Crystal; Space group; Case; measured; Method; Remark; Result
sodium lanthanum titanate; I-42m; Nb replacing Ti (Nb_Ti), x_Nb = 25%; -; DFT (PBEsol); doubtful; "net spin magnetization integrated over the cell 0.228 μ_B; maximum atom-resolved spin moment 0.053 μ_B"
rocksalt yttrium monosulphide; -; -; volume = 20.65 Å³/atom (diffraction); DFT-LDA; -; volume per atom 19.8 Å3/atom
Sb₂AsPO₁₀; C2; Bi replacing Sb (Bi_Sb), 1 out of 4; -; PBE0@PBE; -; "calculated largest spacing between adjacent energy levels near the Fermi level 3.651 eV; calculated HOMO-LUMO gap 3.651 eV"
NbWS₄ (niobium tungsten sulfide); P-6m2; neutral Nb-on-W antisite defect (Nb_W), calculated in a cell of 24 atoms; -; r²SCAN+D3(BJ); doubtful; DOS within ~0.4 eV of EF 0.458 states/eV per atom
Co; Fm-3m; -; saturation moment per atom = 1.7 μB (close-packed cubic); DFT-LDA; -; total magnetic moment per atom 1.53 μB per atom
ThSbTe; P4/nmm; (100) surface, 4.4 Å film; -; r²SCAN+SOC; -; work function φ 4.47 eV
hafnium silicon selenide(100) surface; P4/nmm; thickness t = 3.6 Å; -; r2SCAN meta-GGA; -; "mean NN distance 2.531 Å; film thickness measured between the outermost atomic centers 3.203 Å; minimum interatomic distance 2.314 Å"
Co₂HfSi₂ (cobalt hafnium silicide); I4/mmm; (100) surface, thickness t = 5.5 Å; -; DFT (PBEsol); -; "mean NN distance 2.307 Å; film thickness measured between the outermost atomic centers 4.002 Å; minimum interatomic distance 2.153 Å"
2H delafossite copper(I) gallium oxide; -; neutral missing Cu atom (v_Cu), calculated in a cell of 32 atoms; -; DFT (PBEsol); -; "mean radial displacement of the defect's first coordination shell (positive outward) 0.042 Å; largest atomic shift in the host crystal 0.047 Å"
NbWCN(11-20) surface; P3m1; thickness t = 5.8 Å; -; r2SCAN meta-GGA; -; "mean NN distance 2.084 Å; film thickness measured between the outermost atomic centers 4.337 Å; minimum interatomic distance 2.007 Å"
VSiC2; P3m1; (11-20) surface, 6.3 Å film; -; DFT-LDA; -; DOS within ~0.2 eV of EF 0.479 states/eV per atom
In2Al2AsSb3; Pm; P substituting for As (site 1 of 2), 1 in 4; -; DFT (PBE); -; calculated HOMO-LUMO gap 0.000 eV
ScAlPb₄Nb₂O₁₂; Amm2; -; -; MACE-MPA-0 (machine-learned potential); doubtful: the cell and its end members may not have kept one structure; mixing energy relative to ScPb₂NbO₆ and AlPb₂NbO₆ in the Pmm2 structure -8.755 meV per atom
Ge₂SnN₄; Pm; -; -; r2SCAN meta-GGA; -; electron band mass 0.20 m_e
ordered W₀.₅Mo₀.₅O₃; P4mm; vanadium replacing Mo, 1 out of 4; -; LDA+U; doubtful; "net spin magnetization integrated over the cell 0.098 μ_B; maximum atom-resolved spin moment 0.007 μ_B"
intermetallic RuRhAl₂(110) surface; P4/mmm; thickness t = 6.3 Å; -; DFT (PBEsol); -; work function φ 4.81 eV